| compound | space group | system | functional | remark | result | measured |
|---|---|---|---|---|---|---|
| PtReHf2 | Cmmm | - | BEEF-vdW | - | average DOS within approximately ±0.4 eV of the Fermi level 0.523 states/eV per atom | - |
| InAl3Cu2Au2Te8 | C2 | - | PET-OMat-S (machine-learned potential) | - | volume per atom 30.2 Å^3/atom | - |
| Mo2W2SSe7 | P3m1 | neutral molybdenum monovacancy (V_Mo) (next to 6 Se), supercell of 36 atoms | r²SCAN+D3(BJ) | - | mean outward displacement of first-shell atoms from the defect site 0.000 Å; maximum change in position of a host atom 0.021 Å | - |
| Mo3Ta3C4 | P4mm | (110) slab, 6.6 Å thick layer | hybrid DFT (HSE06) | doubtful: it includes the strain energy of another functional's geometry | surface energy per unit area 1.86 J/m² | - |
| kotulskite (palladium monotelluride) | P6_3/mmc | - | DFT (PBEsol) | - | volume per atom 21.2 Å^3/atom | volume 21.17 Å³/atom (diffraction) |
| In6N5As | P3m1 | neutral nitrogen monovacancy (V_N) (site 2 of 5), relative to the pure elements, supercell of 36 atoms | TM | doubtful: it includes the strain energy of another functional's geometry | defect formation energy 1.63 eV | - |
| NaRbO | P4/nmm | (100) slab, 6.1 Å thick layer | hybrid DFT (HSE06) | - | ionization potential (IP) 2.99 eV | - |
| HPbOI | Pnma | (010) slab, 4.2 Å thick layer | vdW-DF-C09 | doubtful: it includes the strain energy of another functional's geometry | surface energy per unit area 0.38 J/m² | - |
| YRh4B4 | P42/nmc | C substituting for B, 1 in 16 | SevenNet-0 (machine-learned potential) | - | substitution energy E_sub 1.73 eV | - |
| Co11Si5 | Pm-3m | - | hybrid DFT (HSE06) | - | calculated band gap Eg 0.00 eV | - |
| VP4 | C2/c | (001) surface, 8.1 Å film | PBEsol+DMFT | - | calculated band gap Eg 0.00 eV | - |
| WV9 | P2_1/m | (010) slab, 8.4 Å thick layer | DFT (r2SCAN) | - | calculated band gap Eg 0.00 eV | - |
| PtCo4 | I4/m | - | PBEsol+DMFT | - | calculated band gap Eg 0.00 eV | - |
| GaNbTiC | P6_3mc | neutral antisite titanium on the niobium sublattice (Ti_Nb), supercell of 32 atoms | DFT (r2SCAN) | - | average DOS within approximately ±0.4 eV of the Fermi level 0.328 states/eV per atom | - |
| SnGe | Cm | - | mBEEF | - | average DOS within approximately ±0.4 eV of the Fermi level 0.081 states/eV per atom | - |
| WNbS4 | P-6m2 | neutral W vacancy, 24-atom cell, from the pure elements | rev-vdW-DF2 | - | defect formation energy 6.08 eV | - |